Calculated properties

Compound, Symmetry, Case, Theory, Remark, Result, experiment
LuInAl2O6, "P-3m1, No. 164", -, r2SCAN+rVV10, -, calculated energy gap 3.24 eV, -
CaZn2P2, "P-3m1, No. 164", "ε_[11-20] = +3%, uniaxial", optB88-vdW, -, elastic strain energy 6.756 meV per atom; longitudinal stress in uniaxial tension (+) or compression (−) 3.526 GPa, -
CoNiSn4, "P4/mmm, No. 123", -, HISS, -, calculated energy gap 0.00 eV, -
In4Sb3P, Cm, -, r²SCAN, -, average nearest-neighbor distance at the 4-coordinate Sb site 2.816 Å, -
K2TeCl4I2, I4/m, -, vdW-DF3-opt2, doubtful: it includes the strain energy of another functional's geometry, formation energy -1.31 eV/atom, -
HfPdAgGa, "F-43m, No. 216", -, HSE, -, formation energy -0.48 eV/atom, -
K3TaO8, "I-42m, No. 121", -, PBE0@PBE, -, calculated energy gap 6.39 eV, -
Tl2BaCd2O4, C2/m, -, MACE-MPA-0+D3(BJ) (machine-learned potential), without LO-TO splitting, top zone-centre optical mode 476 cm-1, -
CrB, "Cmcm, No. 63", "+2.4% shear, axes [100] and [010]", r²SCAN, -, electronic density of states near the Fermi level (within about 0.2 eV) 0.605 states/eV per atom; average Fermi velocity 3.616 10⁵ m/s; elastic strain energy 3.551 meV per atom; shear stress σ_s 5.741 GPa, -
Ni5CuAl4, "P4/mmm, No. 123", -, N12, -, electronic density of states near the Fermi level (within about 0.2 eV) 0.437 states/eV per atom, -
Sc2O2Se, "P-3m1, No. 164", -, SevenNet-l3i5 (machine-learned potential), -, lowest zone-center optical phonon frequency (negative if imaginary) 114.0 cm-1, -
Ti3MoGe2, "P2/m, No. 10", -, HSE, -, calculated energy gap 0.00 eV, -
γ-CuI, -, -, GW (G0W0@PBE), -, calculated energy gap 2.15 eV, band gap 3.1 eV (approximate value)
AlO, "I4/mmm, No. 139", -, SevenNet-l3i5 (machine-learned potential), -, mean atomic volume 13.4 Å³/atom, -
InB4N3P2, "Cm, No. 8", -, GFN1-xTB (tight binding), -, mean atomic volume 10.2 Å³/atom, -
YPb2, "Cmcm, No. 63", +0.75% equibiaxial strain in (100), HSEsol+SOC, -, mean atomic volume 27.5 Å³/atom, unstrained YPb2 (Cmcm): volume 27.77 Å³/atom (diffraction)